An ultrathin sheet of CuO (keeping the SnO lattice) was studied in PBE (remark: without LO-TO splitting), where its ω$_{max}$(Γ) equals 557 cm⁻¹.

InBNP in P3m1 (-2.4% biaxial strain in the (0001) plane, other dimensions held) was studied in PBEsol (remark: without LO-TO splitting), where its ω$_{max}$(Γ) equals 959 cm⁻¹.

GaInPSb in R3m (+1.6% uniaxial strain along [0001], other dimensions held) was studied in PET-MAD-S 1.6 (machine-learned potential) (remark: without LO-TO splitting), where its ω$_{max}$(Γ) equals 319 cm⁻¹.

K$_2$ZrMoO$_6$ in P4/mmm was studied in PET-OMat-S (machine-learned potential) (remark: without LO-TO splitting), where its ω$_{max}$(Γ) equals 727 cm⁻¹.

Within PBEsol, RuNiAl$_2$ in P4/mmm (remark: without LO-TO splitting) is found to have an ω$_{max}$(Γ) of 392 cm⁻¹.

An ultrathin sheet of ZrS$_2$ (uniaxial strain ε$_{xx}$ = +0.75%, x ∥ shortest lattice vector) was studied in PET-OMAD-S+D3(BJ) (machine-learned potential) (remark: without LO-TO splitting), where its ω$_{max}$(Γ) equals 341 cm⁻¹.

GaAl$_3$O$_6$ in R3 (under biaxial strain of -0.75% in the (0001) plane) was studied in LDA (remark: without LO-TO splitting), where its ω$_{max}$(Γ) equals 747 cm⁻¹.

Within PET-OMat-S (machine-learned potential), Fe$_2$Co$_7$Mn in P3m1 (remark: without LO-TO splitting) is found to have an ω$_{max}$(Γ) of 268 cm⁻¹.

Within PET-OMAD-S (machine-learned potential), In$_5$Ga$_2$NAs$_6$ in R3m (remark: without LO-TO splitting) is found to have an ω$_{max}$(Γ) of 493 cm⁻¹.

Within vdW-DF2, CdI2-type TiTe$_2$ (under biaxial strain of -2.4% in the (0001) plane) (remark: without LO-TO splitting) is found to have an ω$_{max}$(Γ) of 221 cm⁻¹.

NaH in Fm$\bar{3}$m was studied in PBEsol (remark: without LO-TO splitting), where its ω$_{max}$(Γ) equals 520 cm⁻¹. As measured, it has a highest zone-centre phonon of 500.3 cm⁻¹ (powder, zone-centre TO phonon).

ZrTiN$_2$ in P4/mmm (under uniaxial strain of +3% in the [001] direction, other dimensions fixed) was studied in PET-MAD-S 1.6 (machine-learned potential) (remark: without LO-TO splitting), where its ω$_{max}$(Γ) equals 534 cm⁻¹.